Simulation summary

Fe3Si in Fm-3m by BLYP -> density of states N(E) averaged over approximately EF ± 0.2 eV 0.716 states/eV per atom, average Fermi velocity 2.886 10⁵ m/s, spin polarization near the Fermi level -22.19 %, maximum spin magnetic moment on a single atom 2.495 Bohr magnetons; vs measured: ordered moment = 2.4 μB (for Fe)
Sc4Au6CuAg in I4mm by optB88-vdW -> density of states N(E) averaged over approximately EF ± 0.4 eV 0.367 states/eV per atom
Cs2WO2F4 in C2/m by PET-MAD-S 1.6 (machine-learned potential) -> volume per atom 19 Å³ per atom
B2 MnPd, sheared by +5.4% between the [110] and [001] axes by GGA-PBEsol (remark: not the ground state) -> magnetic moment 2.2 μB/atom
wurtzite zinc monoxide in P63mc by SevenNet-0+D3(BJ) (machine-learned potential) -> volume per atom 12 Å³ per atom; vs measured: volume = 11.90 Å³/atom (298 K, diffraction)
Ti3W2Al in P4/mmm by GGA-PBEsol -> density of states N(E) averaged over approximately EF ± 0.4 eV 0.989 states/eV per atom, largest normal-mode wavenumber at the simulation cell's Brillouin-zone center 342.9 cm⁻¹
strontium monotelluride in P63/mmc, 3 GPa by optB88-vdW (remark: without LO-TO splitting) -> ω_max(Γ) 181 cm⁻¹
Ag2CuAsS4 in I-4 by MACE-MPA-0 (machine-learned potential) -> formation enthalpy -0.1 eV atom⁻¹
CuGaC4P4 in P-43m by PET-OMAD-S (machine-learned potential) -> formation enthalpy 1.3 eV atom⁻¹
Fr4BiAsSb4 in Fmm2 by HSE -> conduction-band effective mass 1.45 mₑ
Zr2Ir in I4/mcm by r2SCAN+SOC -> volume per atom 20 Å³ per atom
CdGaSbSe in R3m by r²SCAN -> formation enthalpy -0.5 eV atom⁻¹